* GaAl$_{3}$BP$_{5}$ (R3m), -1% (0001) biaxial strain: r2SCAN meta-GGA (remark: without LO-TO splitting) maximum zone-center phonon frequency (no LO-TO splitting) 725 cm^-1
* Li$_{2}$TlSbO$_{4}$ (I$\bar{4}$2m): DFT (PBEsol) computed smallest valence-to-conduction band gap at the same k-point 1.821 eV
* Li$_{2}$InScSe$_{3}$S (P1): PET-MAD-S 1.6 (machine-learned potential) bulk modulus B$_{0}$ 34 GPa
* CaPdPtGa2 (I-4m2): optB88-vdW DOS within ~0.2 eV of E$_{F}$ 0.482 states/eV per atom
* ordered KVBr$_{2.5}$Cl$_{0.5}$ (Amm2): DFT (PBEsol) (remark: not the ground state) total magnetic moment per atom 0.60 μB per atom
* YIn$_{2}$AlN$_{4}$ (Pm): DFT (PBEsol) direction-averaged hole mass m$_{h}$ (harmonic mean) 1.524 m0, Hill-averaged shear modulus G$_{H}$ 49.54 GPa, aggregate Young's modulus Y (VRH) 133.0 GPa, ν$_{VRH}$ 0.343, longitudinal wave velocity of the polycrystalline aggregate 6.002 km/s
* SnMgSe$_{2}$ (P6$_{3}$mc): r2SCAN+rVV10 crystal density 4.439 g/cm^3, nearest-neighbor distance averaged over all atoms 2.632 angstrom, lattice parameter a 4.115 angstrom, unit cell dimension c 15.36 angstrom, average distance from the Mg site to its 3 nearest neighbors 2.539 angstrom
* nitrogen (C2/c): HSE06+D3(BJ) (remark: doubtful: it relaxed to a cell whose proportions differ from the given one's by over 8%) computed energy gap 9.54 eV; vs expt.: N2 (Pa-3): optical gap 8.5 eV (film, 6 K, VUV absorption)
* PtNi$_{2}$Pb (I$\bar{4}$m2): DFT-LDA formation enthalpy 0.05 eV atom⁻¹
* ordered RbMg$_{0.5}$Cd$_{0.5}$F$_{3}$ (Fm$\bar{3}$m): HSE06 hybrid DFT computed smallest valence-to-conduction band gap at the same k-point 7.139 eV
* CaMgS2 (P4/mmm): DFT-LDA bulk modulus B$_{0}$ 74 GPa
* potassium hexabromohafnate (C2/m): GAM formation enthalpy -1.56 eV atom⁻¹
* Ga2TaAsO8 (Cmmm), -2.4% biaxial strain in the (010) plane: DFT (PBEsol) frequency of the lowest Γ-point optical mode (negative values denote imaginary frequencies) -100.8 cm^-1, mean clamped-ion dielectric constant 4.846, polarization-averaged long-wavelength refractive index 2.201
* Al7P3As4 (R3m): r2SCAN meta-GGA volume 21.9 Å³ per atom
* Na$_{2}$CdGeSe$_{4}$ (I$\bar{4}$2m): MGGAC direction-averaged hole mass m$_{h}$ (harmonic mean) 1.052 m0
* LiTlS (P3m1), sheared by +3.38% between the [0001] and [1$\bar{1}$00] axes: HSEsol computed smallest valence-to-conduction band gap at the same k-point 2.475 eV
* Pb3CdTe4 (Pmmm), -1% biaxial strain in the (001) plane: HISS+SOC volume 32.1 Å³ per atom
* MgCaSe$_{2}$ (R3m): PET-OMat-S (machine-learned potential) Hill-averaged shear modulus G$_{H}$ 5.86 GPa, aggregate Young's modulus Y (VRH) 16.67 GPa, stiffness matrix element C11 47.62 GPa, stiffness matrix element C12 28.81 GPa, stiffness matrix element C13 28.35 GPa, stiffness matrix element C33 60.16 GPa
* La$_{4}$O$_{4}$TeS (Cmmm): DFT (PBEsol) volume 20.4 Å³ per atom
* NbPd$_{2}$Al (P4/mmm), under 8 GPa: r2SCAN meta-GGA computed energy gap 0.00 eV
* Ba$_{2}$Sc$_{2}$O$_{5}$ (P4/mmm): HSE06 hybrid DFT volume 15.7 Å³ per atom
* Zn$_{2}$SeSF$_{2}$ (P1): DFT (PBEsol) volume 20.3 Å³ per atom
* NbAu$_{2}$ (P6/mmm): DFT (PBEsol) volume 16.8 Å³ per atom; vs expt.: volume 16.69 Å³/atom (diffraction)
* Sc$_{2}$RuIr (P4/mmm): BEEF-vdW frequency of the lowest Γ-point optical mode (negative values denote imaginary frequencies) 127.4 cm^-1